DFT results

- B1 indium mononitride: PBEsol Poisson's ratio (Hill average) 0.255, longitudinal speed of sound in a polycrystal 6.117 km/s, transverse speed of sound in a polycrystal 3.506 km/s, elastic Debye temperature 498.8 K [expt.: InN (wurtzite, P63mc): Debye temperature = 660 K (calorimetric, calorimetry)]
- CMoN2Ti2 in I4/mmm: PBEsol formation energy -1.23 eV per atom
- D022-TiGa3 in I4/mmm, +1% biaxial strain in the (001) plane: rev-vdW-DF2 volume 15.8 Å³ per atom [expt.: unstrained TiGa3 (I4/mmm): volume = 15.75 Å³/atom (diffraction)]
- Cd2MgS3 in P3m1: PET-OMAD-S (machine-learned potential) volume 24.0 Å³ per atom
- c-boron nitride: GW (G₀W₀@PBE) calculated band gap 5.98 eV [expt.: band gap = 6.4 eV (zincblende, 300 K)]
- AgCuAl in F-43m: PBEsol bulk modulus 101 GPa
- CsCl in F-43m: r²SCAN (remark: doubtful: it includes the strain energy of another functional's geometry) energy relative to the CsCl type structure 128.9 meV/atom
- BNO4 in I-4: r²SCAN calculated band gap 7.22 eV
- hexagonal close-packed yttrium: AM05 resistivity times mean free path, ρλ (in the basal plane) 14.64 10⁻¹⁶ Ω m², resistivity times mean free path, ρλ (along c) 6.310 10⁻¹⁶ Ω m²
- Mo2Ta in I4/mmm: LDA formation energy -0.17 eV per atom
- beryllium in P63/mmc, uniaxial strain ε = +2.4% along [0001]: LDA calculated band gap 0.00 eV [expt.: unstrained Be (P63/mmc): band gap = 0 eV (a metal, no gap)]
- zinc silicon nitride in P3m1, -2% (0001) biaxial strain: PBEsol elastic constant C13 105.7 GPa, elastic constant C33 446.6 GPa, elastic constant C44 72.75 GPa, energy relative to the unstrained cell 11.81 meV/atom, mean in-plane stress, positive in tension -8.706 GPa, Poisson's ratio (Hill average) 0.295